When TiCoPtAl (P4mm, tetragonal) is calculated with DFT-PBE, the D(E) averaged from about 0.2 eV below to about 0.2 eV above EF is 0.874 states/eV per atom and the average band velocity magnitude at EF is 2.816 10⁵ m/s. We ran DFT-r2SCAN on FeMn₂Ni (P4/mmm, tetragonal) and found that its E_form is 0.5 eV atom⁻¹. We ran DFT-PBEsol on CrMoN₂ (R-3m, rhombohedral) (keeping the TiMoN₂ lattice) and found that its D(E) averaged from about 0.2 eV below to about 0.2 eV above EF is 0.578 states/eV per atom, its spin polarization P close to the Fermi level is 37.74 % and its largest local magnetic moment (spin contribution) is 2.847 μB. We ran MACE-MPA-0 (machine-learned potential) on MgHg₃O₄ (Pm, monoclinic) and found that its E_form is -0.9 eV atom⁻¹. We ran GFN1-xTB (tight binding) on InGa₃Al₂P₂As₄ (P1, triclinic) (ε_[100] = -1%, uniaxial) and found that its E(ε) − E(0) is 0.601 meV atom⁻¹ and its uniaxial stress σ (positive in tension) is -0.827 GPa. When LaPt₂B (P6₂22, hexagonal) (+1.5% isotropic strain within the (0001) plane) is calculated with DFT-PBE, the theoretical Eg is 0.0 eV. When FeCoPt₂ (Fm-3m, cubic) is calculated with DFT-PBEsol (remark: not the ground state; without LO-TO splitting), the highest phonon wavenumber at q = 0 (without LO–TO splitting) is 209 1/cm. When ScGe₂SbSe₅ (P3m1, trigonal) is calculated with DFT (LDA), the volume is 23 Å³/atom. When Pt2Cu2InAl (P-6m2) is calculated with PET-OMat-S (machine-learned potential), the wavenumber of the lowest-lying optical phonon at the Brillouin zone centre (negative if imaginary) is -54.07 1/cm. When Ga₃AlAs₄ (Pmm2, orthorhombic) (ε_biax = +2% in the (100) plane, all other strains zero) is calculated with DFT-PBEsol, the average nearest-neighbor distance is 2.478 Å, the shortest Ga–neighbor distance in the first coordination shell is 2.478 Å and the maximum first-shell bond length around gallium is 2.497 Å. We ran PET-OMAD-S+D3(BJ) (machine-learned potential) on zinc indium selenide (ZnIn₂Se₄) (Aem2, orthorhombic) and found that its E_form is -0.5 eV atom⁻¹. Experiment gives Mo (Im-3m) a volume of 15.58 Å³/atom (diffraction). When molybdenum (Mo) is calculated with r2SCAN+rVV10, the volume is 16 Å³/atom. We ran RPBE on cubic niobium(III) nitride and found that its D(E) averaged from about 0.2 eV below to about 0.2 eV above EF is 0.513 states/eV per atom. We ran mBJ on YAlGa₂N₄ (I-4, tetragonal) (ε_[001] = +0.8%, uniaxial) and found that its directional harmonic mean hole mass ⟨1/mh*⟩⁻¹ is 2.012 mₑ. When HgSiN₂ (I-42d, tetragonal) (pressure: 2.5 GPa) is calculated with DFT-PBE, the volume is 12 Å³/atom. We ran PBE+D3(BJ) on HAuO₂ (Pmn2₁, orthorhombic) (pressure: 10 GPa) and found that its D(E) averaged from about 0.2 eV below to about 0.2 eV above EF is 0.395 states/eV per atom.